{"compound": "SnPb", "space_group": "P4/mmm", "system": "1 + 1 superlattice", "method": "DFT-PBE", "free-carrier plasma energy averaged over all directions [eV]": 8.835, "ab-plane unscreened plasma frequency [eV]": 9.070, "unscreened plasma frequency along c [eV]": 8.347, "ρ × λ (directional average) [10⁻¹⁶ Ω m²]": 8.421, "resistivity–mean free path product in the basal plane [10⁻¹⁶ Ω m²]": 8.077, "ρ0λ along c [10⁻¹⁶ Ω m²]": 9.204}
{"compound": "CuPt", "space_group": "P4/nmm", "system": "2 + 2 superlattice", "method": "DFT-PBE", "free-carrier plasma energy averaged over all directions [eV]": 6.439, "ab-plane unscreened plasma frequency [eV]": 7.067, "unscreened plasma frequency along c [eV]": 4.951, "ρ × λ (directional average) [10⁻¹⁶ Ω m²]": 7.753, "resistivity–mean free path product in the basal plane [10⁻¹⁶ Ω m²]": 6.381, "ρ0λ along c [10⁻¹⁶ Ω m²]": 13.60}
{"compound": "face-centered cubic palladium", "method": "DFT-r2SCAN", "free-carrier plasma energy averaged over all directions [eV]": 7.132, "ρ × λ (directional average) [10⁻¹⁶ Ω m²]": 4.555, "observed": "plasma energy = 5.46 eV (Drude fit by eye to infrared optical constants)"}